PBE gives a slab model of the (001) surface of Fe (t ≈ 8 Å, outermost Fe atoms replaced with Ni) (remark: doubtful: the cells may be in different spin or electronic states, so their differences needn't come from the stated change) a density of states within about 0.2 eV of the Fermi level of 0.986 states/eV per atom.
PBE gives H substituting for O in CoNiO2 (R-3m) (1 in 14) a lattice constant a of 2.906 Å, a lattice constant c of 14.93 Å, a mean distance from the doped site to its 6 nearest neighbours of 1.951 Å and a change in volume per atom of -1.818 %.
PBE+D3(BJ) gives a B-for-Ge substitution (B(Ge)) (next to 1 Ge and 3 Sn) in rhombohedral SnGe3 (#160) (sublattice concentration 1/21) (remark: doubtful: it includes the strain energy of another functional's geometry) a substitution energy of 0.80 eV.
rVV10 predicts that tetragonal PbSnO2 (#119) has a lattice constant a of 7.943 Å, a lattice constant c of 10.01 Å, a density of 7.527 g/cm³, a mean distance to the nearest neighbour of 2.267 Å and a mean spacing of the layers of 5.006 Å.
PBEsol gives the (001) surface of monoclinic HfO2 (P21/c) (5.2 Å film) an electron affinity of 2.89 eV. As measured, HfO2 (phase not stated) has an electron affinity of 2.7 eV.
LDA predicts that monoclinic WMo3S5Se3 (#6) (remark: doubtful: it includes the strain energy of another functional's geometry) has a formation energy of -0.93 eV/atom.
PET-OMat-S (machine-learned potential) gives Mo4S3TeSe4 (Pm) (remark: doubtful: it includes the strain energy of another functional's geometry) a formation energy of -0.69 eV/atom.
PBE predicts that Se substituting for As (site 2 of 4) in GaAl4PAs4 (R3m) (1 in 16) (remark: doubtful) has a substitution energy of 0.41 eV.
PBEsol predicts that a Si-for-Sb substitution (Si(Sb)) in NaCl-type YSb (sublattice concentration 1/16) has a density of states within about 0.4 eV of the Fermi level of 0.197 states/eV per atom.
PBE predicts that the (10-10) 6H-ZnS surface (7.8-Å-thick slab) has a surface energy of 0.72 J/m2.
LDA gives the (101) tetragonal Zn2GeS4 surface (#121) (9.3-Å-thick slab) a surface energy of 0.50 J/m2.
LDA predicts that S substituting for P in Na2Re2AsP (P4mm) (under +3% of biaxial strain in the (001) plane, 1 in 4) (remark: doubtful: it includes the strain energy of another functional's geometry) has a substitution energy of -0.04 eV.
HSE06@PBE gives the (010) monoclinic MgZn3O4 surface (#8) (8.1-Å-thick slab) a calculated smallest direct gap of 3.486 eV. When Mg0.25Zn0.75O (alloy, wurtzite, P63mc) is measured, the band gap is 3.8 eV (film, 300 K, optical absorption).
PBEsol predicts that a neutral Zr-on-Pb antisite (site 2 of 2) in Pb2ZrTiO6 (P4mm) (30-atom cell, from the pure elements) has a formation energy of -1.75 eV.
PBEsol predicts that the (010) monoclinic Na2CdSnSe4 surface (#12) (8.0-Å-thick slab) has an ionization potential of 5.43 eV.
PBEsol predicts that HfTi7Si8 (Pm) has a density of states within about 0.4 eV of the Fermi level of 0.388 states/eV per atom.
PBEsol predicts that cubic MgZnAl4S8 (#216) has a formation energy of -1.15 eV/atom.
PBEsol gives a Cd-for-In substitution (Cd(In)) (site 1 of 2) in monoclinic InGa2N3 (#8) (sublattice concentration 1/4) a lattice constant a of 17.13 Å, a lattice constant b of 3.260 Å, a lattice constant c of 5.737 Å, a mean distance from the doped site to its 4 nearest neighbours of 2.183 Å and a change in volume per atom of 0.009 %.
PBE predicts that the neutral Mg vacancy (V(Mg)) (site 2 of 3) in trigonal Mg3CdZn2O6 (#156) (36-atom supercell) has a net spin moment of the cell of 2 μB and a largest spin moment on one atom of 0.365 μB.
PBEsol gives S substituting for N (site 6 of 8) in Ge3Si3N8 (Pm) (1 in 16) a calculated widest gap near the Fermi level of 2.125 eV and a calculated gap between filled and empty levels of 0.000 eV.
PET-OMat-S (machine-learned potential) predicts that the (010) orthorhombic PtNiSi2 surface (#26) (11.6-Å-thick slab) has a surface energy of 1.83 J/m2.
revTPSS predicts that the (001) alpha-SrSi2 surface (9.7-Å-thick slab) has a work function of 3.55 eV.
PBEsol gives tetragonal Li4BaN2 (#141) a lattice constant a of 3.833 Å, a lattice constant c of 28.03 Å, a density of 3.114 g/cm³, a mean distance to the nearest neighbour of 2.093 Å and a shortest distance between two atoms of 1.921 Å.
WC gives the (100) orthorhombic Cd3SeTe2 surface (#44) (9.0-Å-thick slab) (remark: doubtful: it includes the strain energy of another functional's geometry) a surface energy of 0.29 J/m2.
PET-MAD-S 1.6 (machine-learned potential) gives tetragonal Al2PSb (#115) a volume of 24.7 Å³/atom.
PET-MAD-S 1.6 (machine-learned potential) gives neutral Zr on the W site (Zr(W)) in trigonal ZrWC (#156) (27-site supercell, all Δμ = 0 relative to the elemental phases) a formation energy of -0.66 eV.
PBE gives the (100) surface of HfZrO4 (C2/m) (11.8 Å film) (remark: doubtful: the cell's symmetry or starting geometry may have kept it from a lower structure) an ionization potential of 6.77 eV.
r2SCAN gives a neutral Mg vacancy in wurtzite MgO (P63mc) (36-atom cell) a net spin moment of the cell of 2 μB and a largest spin moment on one atom of 0.386 μB.
SevenNet-0 (machine-learned potential) predicts that monoclinic MnFeGaAs (#4) has a volume of 13.3 Å³/atom.
PBEsol gives an Ag-for-Cd substitution (Ag(Cd)) in tetragonal CdGa2GeN4 (#82) (+1.5% (001) epitaxial strain, dopant fraction 1/4) a lattice constant a of 4.660 Å, a lattice constant c of 9.080 Å, a mean distance from the doped site to its 4 nearest neighbours of 2.219 Å and a change in volume per atom of 0.025 %.
r2SCAN gives the (11-20) rhombohedral Ti2CN surface (#166) (7.5-Å-thick slab) a density of states within about 0.2 eV of the Fermi level of 0.316 states/eV per atom.
r2SCAN predicts that a two-dimensional structure of HfZrP2I2 has an ionization potential of 5.75 eV.